We ran HSE12 on the (110) facet of orthorhombic intermetallic Sr2Ni3 [No. 64] (4.5 Å film) and found that its calculated Eg is 0.0 eV.

When GeSe [Amm2] is calculated with rev-vdW-DF2, the calculated Eg is 0.0 eV. Experiment gives GeSe (Pnma) a band gap of 1.08 eV (powder, optical reflectance).

We ran HISS+SOC on K2PdF3Br [Amm2] and found that its calculated Eg is 3.5 eV.

We ran DFT (PBEsol) on the (100) facet of orthorhombic Hf2AlSi2 (hafnium aluminum silicide) [No. 71] (3.8 Å film) and found that its calculated Eg is 0.0 eV.

We ran AM05 on the (11-20) facet of trigonal CaAlSiH [No. 156] (8.2 Å film) and found that its calculated Eg is 0.3 eV.

We ran HSE12 on a (110) film of InMnI3 (indium manganese iodide) (about 8 Å thick (on the ordered crystal's own axes), with Cl for the outermost I) and found that its calculated Eg is 3.4 eV.

We ran DFT (PBEsol) on monoclinic Hg8Zn4Se6TeS5 [No. 8] and found that its calculated Eg is 0.0 eV.

When HfTi3N4Se2 [Cm] is calculated with r2SCAN meta-GGA, the calculated Eg is 0.0 eV.

When monoclinic HfTaSe2Te2 [No. 12] is calculated with HISS, the calculated Eg is 0.0 eV.

We ran HSE06 hybrid DFT on Sc4Au2AgGa [R-3m] and found that its calculated Eg is 0.0 eV.

When the (100) surface of TiIn3 [I4/mmm] (4.2 Å film) is calculated with HISS, the calculated Eg is 0.0 eV.

We ran HSE06 hybrid DFT on the (0001) surface of YLuO3 [R-3] (5.0 Å film) and found that its calculated Eg is 3.1 eV.

When ScRuSi [P-62m] is calculated with DFT-LDA, the calculated Eg is 0.0 eV. As measured, ScRuSi (Pnma) has a band gap of 0 eV (a metal, no gap).

When the (11-20) facet of rhombohedral Pd3Ge4 (palladium germanide) [No. 166] (9.8 Å film) is calculated with HSE06 hybrid DFT, the calculated Eg is 0.0 eV.

When the (101) facet of tetragonal intermetallic Mg4FeRh5 [No. 123] (6.0 Å film) is calculated with DFT (PBEsol), the calculated Eg is 0.0 eV.

When tetragonal intermetallic Mg5LaAg4 [No. 123] is calculated with HSE06 hybrid DFT, the calculated Eg is 0.0 eV.

When the (100) surface of CdHgOSe [Pca21] (13.4 Å film) is calculated with r2SCAN meta-GGA, the calculated Eg is 0.5 eV.

When AuIn8 [I4/mmm] is calculated with DFT-LDA, the calculated Eg is 0.0 eV.

When the (11-20) facet of rhombohedral ordered Mg0.25Cd0.25Zn0.5Te [No. 160] (11.0 Å film) is calculated with HSE06 hybrid DFT, the calculated Eg is 2.5 eV.

We ran DFT (PBEsol) on a (11-20) film of YScAu2Ga2 (about 9 Å thick, with Hg for the outermost Au) and found that its calculated Eg is 0.0 eV.

We ran DFT-LDA on the (100) facet of monoclinic YSc2N3 (yttrium scandium nitride) [No. 11] (16.9 Å film) and found that its calculated Eg is 0.4 eV.

When tetragonal intermetallic CaPtCuGa2 [No. 129] is calculated with SG4, the calculated Eg is 0.0 eV.

When the (010) facet of orthorhombic LuSeO3Cl [No. 62] (10.2 Å film) is calculated with HSE06 hybrid DFT, the calculated Eg is 5.9 eV.

We ran HISS on the (010) facet of monoclinic InAl2P3 (indium aluminum phosphide) [No. 9] (11.9 Å film) and found that its calculated Eg is 2.3 eV.

When the (100) facet of orthorhombic GeSi5 [No. 31] (7.7 Å film, hydrogen-capped) is calculated with HSEsol, the calculated Eg is 1.8 eV.

We ran HSEsol on the (001) surface of SiN2 [Pa-3] (8.9 Å film) and found that its calculated Eg is 4.8 eV.

When triclinic Al2SnI2Br4 [No. 1] is calculated with HSE06+D3, the calculated Eg is 3.1 eV.

When the (110) facet of monoclinic Pb5SnS6 (lead tin sulfide) [No. 10] (7.2 Å film) is calculated with HSE06 hybrid DFT, the calculated Eg is 1.6 eV.

We ran DFT (PBEsol) on MgCd3SeTe3 [Cm] (remark: doubtful: it relaxed to a cell whose proportions differ from the given one's by over 8%) and found that its calculated Eg is 0.7 eV.

We ran HSE12s on tetragonal intermetallic CuCo3Al2 [No. 123] (remark: doubtful: the cell isn't fully relaxed) and found that its calculated Eg is 0.0 eV.

We ran HISS on the (010) facet of orthorhombic K2CuNbSe4 (potassium copper niobium selenide) [No. 70] (13.4 Å film) and found that its calculated Eg is 2.4 eV.

We ran r2SCAN meta-GGA on triclinic SrCuO4 (strontium copper oxide) [No. 2] and found that its calculated Eg is 0.9 eV.